First-principles data

rhombohedral K4ZnP2 (space group R-3m) was studied in CHGNet 0.3.0 (machine-learned potential), where its average volume per atom equals 33.8 Å³/atom. Measurements on it find a volume of 34.53 Å³/atom (diffraction).

Within PBE+U, tetragonal Pb2HfTiO6 (space group P4/mmm) is found to have a theoretical electronic band gap of 2.24 eV.

monoclinic GaAlNP (space group Cm) was studied in MACE-MPA-0 (machine-learned potential), where its Voigt–Reuss–Hill shear modulus equals 46.78 GPa, its Young's modulus E in the Hill approximation equals 122.1 GPa, its νH equals 0.305, its Vickers hardness (empirical model) equals 7.064 GPa, its polycrystalline longitudinal sound velocity equals 6.605 km/s and its aggregate shear-wave velocity VS equals 3.496 km/s.

monoclinic Se (space group C2/m) was studied in DFT (LDA), where its average volume per atom equals 22.5 Å³/atom. In the lab, Se (P21/c) shows a volume of 29.25 Å³/atom (150 K, diffraction).

Within DFT-r2SCAN, trigonal Cd3Be3S5Se (space group P3m1) is found to have an effective mass of electrons of 0.27 mₑ.

monoclinic MgCd5O6 (space group Cm) was studied in DFT-PBE, where its average volume per atom equals 16.2 Å³/atom.

HgSiNBi (space group P3m1) was studied in DFT-PBEsol, where its density of states within about 0.2 eV of the Fermi energy equals 0.164 states/eV per atom and its avg. Fermi velocity vF equals 3.140 10⁵ m/s.

Within DFT-r2SCAN, GeTe (space group P63mc) (remark: doubtful: it includes the strain energy of another functional's geometry) is found to have a formation enthalpy of 0.13 eV atom⁻¹. Experiment gives GeTe (R3m) a formation enthalpy of -7.8 kcal/mol, or -0.169 eV/atom (298 K).

Within DFT (LDA), rhombohedral TiSn3S8 (space group R-3m) (remark: without LO-TO splitting) is found to have a highest phonon wavenumber at q = 0 (without LO–TO splitting) of 342 cm^-1.

hexagonal MoSeTe (space group P63mc) was studied in DFT (LDA), where its lowest zone-centre optic mode frequency (negative when imaginary) equals 27.04 cm^-1.

monoclinic NaLiAg2In4S8 (space group C2) (biaxially strained by +1.5% in the (001) plane) was studied in HSE06@PBE, where its theoretical direct gap Eg,dir equals 2.176 eV.

Within DFT-r2SCAN, tetragonal Cs3CuF5 (space group P4/mbm) (+1.5% uniaxial strain parallel to [110]) is found to have a maximum local spin moment of 0.707 μB, a strain energy of 0.273 meV per atom and a uniaxial stress (tension positive) of 0.461 GPa.

rhombohedral Ge3Si3N8 (space group R3) ((0001)-plane biaxial strain: +1%, cell clamped out of plane) was studied in DFT-PBE, where its ⟨dNN⟩ equals 1.787 Å, its smallest first-neighbour distance of nitrogen equals 1.751 Å and its maximum first-shell N–neighbour separation r_max equals 1.887 Å.

Within LAK, orthorhombic HfSnGe2O8 (space group Cmm2) is found to have a formation enthalpy of -2.37 eV atom⁻¹.

tetragonal Mo (space group I4/mmm) was studied in DFT-PBE, where its average volume per atom equals 16.1 Å³/atom. In the lab, Mo (Im-3m) shows a volume of 15.57 Å³/atom (diffraction).

Within DFT (LDA), FeRu (space group Pm-3m) (remark: not the ground state) is found to have a density of states within about 0.2 eV of the Fermi energy of 1.250 states/eV per atom, an avg. Fermi velocity vF of 4.326 10⁵ m/s, a spin polarization around the Fermi energy of -31.50 % and a maximum local spin moment of 2.157 μB.

Within DFT-PBEsol, monoclinic W3TeO12 (space group Cm) (external pressure of 5 GPa) is found to have an average volume per atom of 13.5 Å³/atom.

tetragonal HfTi4N5 (space group I4/m) ([001] axis strained by +3%, remaining dimensions unchanged) was studied in MACE-MPA-0 (machine-learned potential), where its strain energy equals 13.31 meV per atom and its uniaxial stress (tension positive) equals 13.19 GPa.

Within DFT (LDA), hexagonal TaVN2 (space group P-6) (remark: doubtful: it includes the strain energy of another functional's geometry) is found to have a formation enthalpy of -1.41 eV atom⁻¹.

Within mBJ, In2Si2O7 (space group C2/m) (remark: doubtful) is found to have a reciprocal of the direction-averaged inverse hole effective mass of 2.916 mₑ.

Within HSE06@PBE, orthorhombic Ge2N2O (space group Cmc21) (+2% uniaxial strain parallel to [010]) is found to have a theoretical electronic band gap of 4.07 eV.

Within DFT-PBEsol, monoclinic GeSi3O8 (space group C2) (biaxially strained by -0.75% in the (001) plane) is found to have a lattice parameter a of 7.054 Å, a b-axis lattice constant of 7.050 Å, a lattice parameter c of 7.003 Å, a mass density of 2.717 g/cm3, a ⟨dNN⟩ of 1.634 Å and a smallest first-neighbour distance of oxygen of 1.619 Å.

hexagonal Zr4ZnAlC2 (space group P-6m2) was studied in DFT-PBE, where its average volume per atom equals 17.3 Å³/atom.

Within DFT-PBE, tetragonal Sr2AlNbO6 (space group P4/mmm) (-0.75% uniaxial strain parallel to [100]) is found to have an average volume per atom of 12.3 Å³/atom.

Within PET-OMat-S (machine-learned potential), tetragonal Pt3Au5 (space group P4mm) is found to have an average volume per atom of 17.0 Å³/atom.

Within DFT-PBE, orthorhombic SbTaO4 (space group Cmmm) is found to have a Voigt–Reuss–Hill shear modulus of 62.78 GPa, a Young's modulus E in the Hill approximation of 165.3 GPa, a νH of 0.316, a polycrystalline longitudinal sound velocity of 5.646 km/s and an aggregate shear-wave velocity VS of 2.926 km/s.

trigonal HfWCN (space group P3m1) was studied in DFT-PBEsol, where its formation enthalpy equals -0.74 eV atom⁻¹.

Within MACE-MPA-0 (machine-learned potential), CaCu5-type YCo5 is found to have an average volume per atom of 13.8 Å³/atom. In experiments on YCo5 (P6/mmm), the volume is 14.02 Å³/atom (diffraction).

NbSnSe2Te2 (space group P-6m2) (at 3 GPa) was studied in DFT-PBEsol, where its density of states within about 0.2 eV of the Fermi energy equals 0.502 states/eV per atom.

Within DFT-PBE, rhombohedral Al7As4Sb3 (space group R3m) (biaxially strained by -1.5% in the (0001) plane) is found to have a lattice parameter a of 4.142 Å, a lattice parameter c of 72.77 Å, a mass density of 3.933 g/cm3, a ⟨dNN⟩ of 2.525 Å, a smallest first-neighbour distance of aluminum of 2.482 Å and a maximum first-shell Al–neighbour separation r_max of 2.684 Å.

monoclinic Hf2SnGeO8 (space group P2/m) was studied in DFT-PBEsol, where its aggregate shear-wave velocity VS equals 3.589 km/s and its elastic-constant Debye temperature TD equals 526.6 K.

Sn3SiC4 (space group P-43m) (+1% biaxial strain in the (001) plane) was studied in RPBE (remark: doubtful: the k-points may have missed a band edge, or a crossing of bands), where its effective mass of electrons equals 0.38 mₑ.